Computed values

MACE-MPA-0 (machine-learned potential) run on Li2AgP (space group No. 194), under 3 GPa pressure finished: atomic volume = 15.0 Å^3/atom
MACE-MPA-0 (machine-learned potential) run on Ni2P (dinickel phosphide) (space group No. 189), -2.4% [0001] uniaxial strain finished: atomic volume = 11.0 Å^3/atom [lab value: unstrained Ni2P (P-62m): volume 11.17 Å³/atom (diffraction)]
PBE+D3(BJ) run on cubic silver(I) oxide, (001)-plane biaxial strain: -2.4% finished: atomic volume = 17.9 Å^3/atom [lab value: unstrained Ag2O (Pn-3m): volume 17.50 Å³/atom (diffraction)]
PBE run on Cu2NF (space group No. 115) finished: atomic volume = 12.1 Å^3/atom
PBEsol run on cubic perovskite potassium germanium iodide finished: atomic volume = 39.7 Å^3/atom
LDA run on ZnCl2 (space group P-3m1) finished: atomic volume = 19.7 Å^3/atom [lab value: ZnCl2 (P21/c): volume 25.10 Å³/atom (diffraction)]
CHGNet 0.3.0 (machine-learned potential) run on NaMgBO3 (space group No. 15) finished: atomic volume = 10.3 Å^3/atom [lab value: volume 10.02 Å³/atom (295 K, diffraction)]
PET-MAD-S 1.6 (machine-learned potential) run on Ti2SiGe (space group No. 51) (remark: doubtful: it relaxed to a cell whose proportions differ from the given one's by over 8%) finished: atomic volume = 17.0 Å^3/atom
MEAM (force field) run on Ti (titanium) (space group No. 191), (10-10)-plane biaxial strain: +1% finished: atomic volume = 17.7 Å^3/atom [lab value: unstrained Ti (P63/mmc): volume 17.66 Å³/atom (diffraction)]
optB88-vdW run on LiScZn4Ge4 (space group No. 99) finished: atomic volume = 18.8 Å^3/atom
PBEsol run on brannerite-type manganese metavanadate (space group No. 12), (010)-plane biaxial strain: -3% finished: atomic volume = 10.4 Å^3/atom [lab value: unstrained MnV2O6 (C2/m): volume 11.39 Å³/atom (diffraction)]
LDA run on alpha-CsPbI3 (space group Pm-3m), at 2 GPa finished: atomic volume = 43.5 Å^3/atom [lab value: CsPbI3 (Pnma) at ambient pressure: volume 47.46 Å³/atom (295 K, diffraction)]
LDA run on GeSi2 (space group No. 12), -1.5% [100] uniaxial strain finished: atomic volume = 20.0 Å^3/atom
PET-OMat-S+D3(BJ) (machine-learned potential) run on GeSiO4 (space group Fmmm), at 8 GPa finished: atomic volume = 18.3 Å^3/atom
PBE run on CaF2-type nickel disilicide finished: atomic volume = 13.4 Å^3/atom [lab value: volume 13.17 Å³/atom (diffraction)]
rigid-ion Morse (force field) run on ZrTiO4 (zirconium titanate) (space group No. 65), (100)-plane biaxial strain: -2.4% finished: atomic volume = 11.3 Å^3/atom
optB88-vdW run on Co (cobalt) (space group No. 225) finished: atomic volume = 10.8 Å^3/atom [lab value: volume 11.13 Å³/atom (291 K, diffraction)]
PBEsol run on GaAlNP (space group P3m1) finished: atomic volume = 15.0 Å^3/atom
PBE+D3(BJ) run on CdI2-type hafnium disulphide, +2% [1-100] uniaxial strain finished: atomic volume = 21.8 Å^3/atom
PBE run on Mn3CoSi4 (space group No. 146), -1% [0001] uniaxial strain finished: atomic volume = 11.3 Å^3/atom
PBE run on Nb3VC3Si (space group P3m1) finished: atomic volume = 12.0 Å^3/atom
PET-OMAD-S (machine-learned potential) run on TiZrN2 (space group No. 123) finished: atomic volume = 10.7 Å^3/atom
PBEsol run on NiAs-type TiAs (space group P63/mmc) finished: atomic volume = 17.1 Å^3/atom
MACE-MPA-0+D3(BJ) (machine-learned potential) run on y-yttrium pyrosilicate finished: atomic volume = 13.0 Å^3/atom [lab value: volume 12.79 Å³/atom (diffraction)]